Simulation summary

Sr2SeTe (space group R-3m) | SevenNet-l3i5 (machine-learned potential) | mean atomic volume: 34.6 A^3/atom
Lu2H2ClI3 (space group P3m1) | HSE06+D3 | mean atomic volume: 24.4 A^3/atom
Ga<sub>2</sub>Al<sub>4</sub>P<sub>3</sub>As<sub>3</sub> (space group P-4m2) | DFT (PBEsol) | mean atomic volume: 21.5 A^3/atom
WNi<sub>8</sub> (space group I4/mmm) | r2SCAN meta-GGA | mean atomic volume: 10.9 A^3/atom
RhO2F6 (space group P-1), at 4 GPa | rVV10 | mean atomic volume: 11.6 A^3/atom; vs observed: RhO2F6 (P-1) at ambient pressure: volume = 12.90 Å³/atom (diffraction)
TiRh<sub>2</sub>Ge (space group I4/mmm) | HSE06 hybrid DFT | mean atomic volume: 13.9 A^3/atom
Co4CuAgAl2 (space group Cmmm), +4.5% biaxial strain in the (001) plane | HSE06 hybrid DFT (remark: doubtful: the run may have ended in a false, metastable or unconverged electronic or spin state) | mean atomic volume: 13.6 A^3/atom
A15 V3Ir (space group Pm-3n), +1.2% biaxial strain in the (111) plane | PET-OMAD-S (machine-learned potential) | mean atomic volume: 13.4 A^3/atom; vs observed: unstrained V3Ir (Pm-3n): volume = 13.70 Å³/atom (diffraction)
ZnCN<sub>2</sub> (space group R-3m), -0.8% (11-20) biaxial strain | DFT (PBEsol) | mean atomic volume: 10.4 A^3/atom; vs observed: unstrained ZnCN2 (I-42d): volume = 13.16 Å³/atom (293 K, diffraction)
TiVMoRu (space group F-43m) | DFT-LDA | mean atomic volume: 13.8 A^3/atom
TaRuC (space group P-62m) | MS0 | mean atomic volume: 11.6 A^3/atom
ordered Ge<sub>0.75</sub>Si<sub>0.25</sub> (space group P3m1) | PET-MAD-S 1.6 (machine-learned potential) | mean atomic volume: 22.1 A^3/atom
AgYAl4 (space group Immm) | DFT (PBEsol) | mean atomic volume: 18.9 A^3/atom
LiInP (space group P-3m1) | r2SCAN meta-GGA | mean atomic volume: 20.9 A^3/atom
ordered Hf<sub>0.5</sub>Zr<sub>0.5</sub>Mn<sub>2</sub> (space group F-43m), +0.5% [110] uniaxial strain | HSE06 hybrid DFT (remark: doubtful) | mean atomic volume: 18.2 A^3/atom
CuInS<sub>2</sub> (space group R3m) | DFT (PBEsol) | mean atomic volume: 20.8 A^3/atom; vs observed: CuInS2 (I-42d): volume = 21.22 Å³/atom (diffraction)